Computed values

MgZnAsI (R-3m)
functional: r2SCAN+D3(BJ)
remark: without LO-TO splitting
highest zone-center phonon: 294 cm-1

ordered ZnS0.25Se0.75 (P3m1), at 4.5 gigapascals
functional: DFT-PBEsol
remark: without LO-TO splitting
highest zone-center phonon: 339 cm-1

ordered In0.5Al0.25Ga0.25Se (P1), biaxially strained by -0.8% in the (001) plane
functional: DFT-r2SCAN
remark: without LO-TO splitting
highest zone-center phonon: 386 cm-1

PtSSe (C2/m), +2.4% biaxial strain in the (100) plane, other dimensions held
functional: r2SCAN+D3(BJ)
remark: without LO-TO splitting
highest zone-center phonon: 327 cm-1

Ge2GaSbSe5 (R3m)
functional: rVV10
remark: without LO-TO splitting
highest zone-center phonon: 216 cm-1

Ti4Si3Ge (C2/m)
functional: PET-MAD-S 1.6 (machine-learned potential)
remark: without LO-TO splitting
highest zone-center phonon: 362 cm-1

NiAuBi2 (P-3m1)
functional: DFT (LDA)
remark: doubtful: differences from other cells or methods may come from unequal k-meshes, smearings or other settings; without LO-TO splitting
highest zone-center phonon: 189 cm-1

Heusler Co2MnGa (Fm-3m), +1.6% uniaxial strain parallel to [110]
functional: DFT-HSE06
remark: doubtful; without LO-TO splitting
highest zone-center phonon: 255 cm-1
experimental value: Co2MnGa (Fm-3m): highest zone-centre phonon = 260 cm⁻¹ (film, room-temperature infrared reflectance and transmittance)